## C-type Lu2O7Si2, +1.5% biaxial strain in the (100) plane
hybrid DFT (HSE06) results
computed E_gap: 6.5 eV
experimental value: unstrained Lu2O7Si2 (C2/m): optical gap = 7.15 eV (10 K, exciton peak in synchrotron VUV luminescence excitation)

## GeS3Se3Zr2 (space group P3m1), +1.5% biaxial strain in the (10-10) plane, other dimensions held
hybrid DFT (HSE06) results
computed E_gap: 0.5 eV

## HfNi2Zr (space group Amm2)
DFT (r2SCAN) results
mean density of states in a window of roughly ±0.2 eV centred on E_F: 0.561 states/eV per atom
mean carrier speed at the Fermi energy: 3.547 10⁵ m/s
intraband plasma frequency ω_p (isotropic average): 3.714 eV
bulk resistivity × MFP, directional mean: 15.86 10⁻¹⁶ Ω m²

## Hg4S2SeTe (space group R3m)
PET-MAD-S 1.6 (machine-learned potential) results
bulk modulus: 46 GPa

## PdV4 (space group Fmmm)
PET-OMat-S (machine-learned potential) results
ΔH_f: -0.1 eV/atom

## GeHf2Nb (space group P4/mmm)
HISS results
V/N: 19 Å3/atom

## Mg3Te4Zn (space group P-43m)
DFT (PBEsol) results
V/N: 32 Å3/atom

## Ge3Si6Sn (space group R3m), +2.4% biaxial strain in the (0001) plane
hybrid DFT (HSE06) results
V/N: 23 Å3/atom

## C6Ca3Mg (space group Pm)
DFT (r2SCAN) results
density: 2.283 g/cm^3
mean nearest-neighbour (NN) spacing: 1.751 Å
a-axis lattice constant: 5.732 Å
cell parameter along the b axis: 4.097 Å
c-axis lattice parameter: 6.719 Å
lattice angle β of the conventional cell: 93.30 °

## α-O2Pb
DFT (PBEsol) results
V/N: 14 Å3/atom
experimental value: volume = 13.49 Å³/atom (diffraction)

## MgS5Zn4 (space group I-4), on the lattice of MgZn4Se5
DFT (PBEsol) results
remark: without LO-TO splitting
top zone-centre optical mode: 278 1/cm

## CaCdAsCl (space group R-3m)
r²SCAN+D3(BJ) results
ΔH_f: -1.5 eV/atom